PBEsol gives a neutral nitrogen interstitial in rhombohedral Zr₂CSe [R3̄m] (periodic cell with 28 atoms) a density of states N(E) averaged over approximately EF ± 0.4 eV of 0.311 states/eV per atom.
optB88-vdW predicts that a (101̄0) slab of trigonal PdTe₂ (palladium ditelluride) [P3̄m1] (slab thickness = 14.0 Å) has a WF of 4.8 eV.
r2SCAN predicts that a nitrogen atom occupying an oxygen lattice site (next to 1 Cr and 2 Nb) in tetragonal CrNbO₄ (chromium niobate) [I4̄m2] (25% N doping) has a spin polarization around the Fermi energy of 99.98 %, a total spin moment ms of the cell of 2 Bohr magnetons and a highest spin magnetic moment among all atomic sites of 2.209 Bohr magnetons.
PBE gives the (110) surface of RuCuAl2 [P4/mmm] (4.3 Å film) (remark: doubtful) an electronic DOS g(EF) of 0.592 states/eV per atom.
HSE06@PBE gives the (10-10) surface of wurtzite MgS [P63mc] (7.0 Å film) an E_vac − E_CBM of 2.8 eV.
PBE+D3(BJ) predicts that an isolated sheet of monoclinic MoTiWS₆ [Cm] (2L) has a cleaving energy of 0.6 J m⁻².
PBEsol gives a (010) slab of monoclinic AlInCu₂O₄ [C2/m] (slab thickness = 6.1 Å) an E_vac − E_CBM of 4.3 eV.
PBE predicts that tetragonal molybdenum dioxide has a magnetic moment per atom of 0.6 μB/atom.
PBEsol predicts that Sc4Al3GaO12 [R3] (remark: doubtful) has an electron band mass of 1.50 m0.
AM05 gives orthorhombic Al₆NbTi [Cmmm] a density of states N(E) averaged over approximately EF ± 0.4 eV of 0.320 states/eV per atom.
PBEsol gives a (112̄0) slab of trigonal HfOTe [P3m1] (slab thickness = 3.5 Å) an average nearest-neighbor distance ⟨dNN⟩ of 2.200 angstrom, a film thickness t from the outermost nuclear positions of 3.356 angstrom and a minimum distance between any two atoms of 1.923 angstrom.
HSEsol predicts that tetragonal ordered Rb₀.₅K₀.₅Cl [P4/mmm] has a calculated lowest direct band-gap energy E_dir of 6.562 eV.
LDA gives a neutral hydrogen vacancy (site 2 of 8) in triclinic NaBH₈O₇ [P1̄] (periodic cell with 34 atoms) a total spin moment ms of the cell of 1 Bohr magnetons and a highest spin magnetic moment among all atomic sites of 0.573 Bohr magnetons.
LDA gives monoclinic InAlSc₄N₆ [Cm] a ΔEf of -2.0 eV atom⁻¹.
PBE gives a (112̄0) slab of rhombohedral Al₂Fe₄NbTa [R3̄m] (slab thickness = 8.4 Å) (remark: doubtful) an average nearest-neighbor distance ⟨dNN⟩ of 2.489 angstrom, a film thickness t from the outermost nuclear positions of 6.507 angstrom and a minimum distance between any two atoms of 2.426 angstrom.
PBE+D3(BJ) predicts that triclinic ordered In₀.₇₅Ga₀.₂₅P [P1] has a calculated largest energy gap near the Fermi level of 0.738 eV and a calculated HOMO-LUMO gap of 0.738 eV. Experiment gives In0.75Ga0.25P (P63mc) a band gap of 1.6 eV (nanostructure, 10 K, photoluminescence assigned to band-to-band emission).
PBE+D3(BJ) gives a germanium atom occupying a gallium lattice site in rhombohedral GaAgNBr [R3m] (1 of 7 replaced) (remark: doubtful: it includes the strain energy of another functional's geometry) a substitution energy E_sub of 1.3 eV.
PBE predicts that a (101̄0) slab of trigonal KAlMo₂O₈ (potassium aluminum molybdate) [P3̄m1] (slab thickness = 4.9 Å) has a VBM depth below vacuum of 6.3 eV.
PBEsol gives a (010) slab of monoclinic Al₃Cu [C2/m] (slab thickness = 8.4 Å) a surface energy per unit area of 1.1 J m⁻².
RPBE gives a (110) slab of tetragonal NiRuSi₂ [P4/mmm] (slab thickness = 6.2 Å) a calculated band gap of 0.0 eV.
AM05 gives HfSn2S2Se4 [Cm] (remark: doubtful: it includes the strain energy of another functional's geometry) a ΔEf of -0.7 eV atom⁻¹.
PBEsol gives the (110) surface of RuGe [Pm-3m] (17.2 Å film) a WF of 4.9 eV.
PBE predicts that a germanium atom occupying a silicon lattice site (6-fold site) in trigonal ReNbSi [P31m] (1 of 9 replaced) has a density of states N(E) averaged over approximately EF ± 0.4 eV of 0.514 states/eV per atom.
revTPSS predicts that a (101̄0) slab of hexagonal diamond silicon (H-passivated thin film, t = 16.6 Å) (remark: doubtful: it includes the strain energy of another functional's geometry) has a surface energy referenced to the bulk and molecular H₂ of 0.122 J m⁻².